Calculated properties

Q: What does PET-OMat-S (machine-learned potential) give for ZrSiC$_2$ in P6$_3$mc, No. 186?
A: The C$_{44}$ is 25.82 GPa, the Poisson's ratio (Hill) is 0.344, the longitudinal sound velocity v$_l$ (polycrystalline) is 7.134 km/s, the polycrystalline shear wave velocity is 3.475 km/s and the Debye temperature from elastic constants is 487.4 K.

Q: What does PET-OMat-S (machine-learned potential) give for Ba$_2$FeTaO$_6$ in P4/mmm, No. 123 (remark: not the ground state)?
A: The C$_{44}$ is 96.50 GPa, the Poisson's ratio (Hill) is 0.235, the longitudinal sound velocity v$_l$ (polycrystalline) is 6.035 km/s, the polycrystalline shear wave velocity is 3.551 km/s and the Debye temperature from elastic constants is 487.5 K.

Task: estimate the GFN1-xTB (tight binding) result for ordered Sn$_{0.3}$Si$_{0.7}$ in R3m, No. 160.
Answer: C$_{44}$ 25.68 GPa

Q: What does MACE-MPA-0 (machine-learned potential) give for MoZrN2 in P-6m2 (remark: doubtful: it relaxed to a cell whose proportions differ from the given one's by over 8%)?
A: The C$_{44}$ is 116.2 GPa, the Poisson's ratio (Hill) is 0.324, the longitudinal sound velocity v$_l$ (polycrystalline) is 6.526 km/s, the polycrystalline shear wave velocity is 3.332 km/s and the Debye temperature from elastic constants is 497.2 K.

Q: What does DFT-PBEsol give for face-centered cubic Pd?
A: The C$_{44}$ is 82.51 GPa, the Poisson's ratio (Hill) is 0.371, the longitudinal sound velocity v$_l$ (polycrystalline) is 4.845 km/s, the polycrystalline shear wave velocity is 2.192 km/s and the Debye temperature from elastic constants is 300.2 K.
When it is measured, the C44 is 71.7 GPa (fcc, 298 K), the Poisson's ratio is 0.39 (296 K, annealed), the longitudinal speed of sound is 4540 m/s, or 4.54 km/s (fcc, 293 K), the transverse speed of sound is 1900 m/s (fcc) and the Debye temperature is 275 K (from elastic constants, elastic constants extrapolated to 0 K).

Q: What does PET-MAD-S 1.6 (machine-learned potential) give for CdSnSeTe in P4/mmm, No. 123?
A: The C$_{44}$ is 17.40 GPa, the Poisson's ratio (Hill) is 0.282, the longitudinal sound velocity v$_l$ (polycrystalline) is 3.587 km/s, the polycrystalline shear wave velocity is 1.977 km/s and the Debye temperature from elastic constants is 216.8 K.

Task: estimate the SevenNet-0 (machine-learned potential) result for ordered In$_{0.5}$Ga$_{0.5}$SnO$_3$ in R3, No. 146.
Answer: C$_{44}$ 45.44 GPa, Poisson's ratio (Hill) 0.353, longitudinal sound velocity v$_l$ (polycrystalline) 5.514 km/s, polycrystalline shear wave velocity 2.625 km/s and Debye temperature from elastic constants 373.3 K

Task: estimate the EAM (force field) result for Pt$_2$CoCu$_9$ in P4/mmm, No. 123.
Answer: C$_{44}$ 86.40 GPa

Q: What does PET-MAD-S 1.6 (machine-learned potential) give for TaNbCN in P3m1, No. 156?
A: The C$_{44}$ is 65.05 GPa.

Task: estimate the rigid-ion Morse (force field) result for Ba$_2$CaSn$_3$O$_9$ in P4/mmm, No. 123.
Answer: C$_{44}$ 86.46 GPa, Poisson's ratio (Hill) 0.257, longitudinal sound velocity v$_l$ (polycrystalline) 6.458 km/s, polycrystalline shear wave velocity 3.694 km/s and Debye temperature from elastic constants 511.0 K

Q: What does Stillinger-Weber (force field) give for Cd6SSe4Te in P3m1?
A: The C$_{44}$ is 27.55 GPa, the Poisson's ratio (Hill) is 0.262, the longitudinal sound velocity v$_l$ (polycrystalline) is 4.007 km/s, the polycrystalline shear wave velocity is 2.275 km/s and the Debye temperature from elastic constants is 247.6 K.

Q: What does SevenNet-l3i5 (machine-learned potential) give for CuBi$_2$O$_6$ in P4$_2$/mnm, No. 136?
A: The C$_{44}$ is 16.64 GPa, the Poisson's ratio (Hill) is 0.384, the longitudinal sound velocity v$_l$ (polycrystalline) is 4.513 km/s, the polycrystalline shear wave velocity is 1.955 km/s and the Debye temperature from elastic constants is 276.3 K.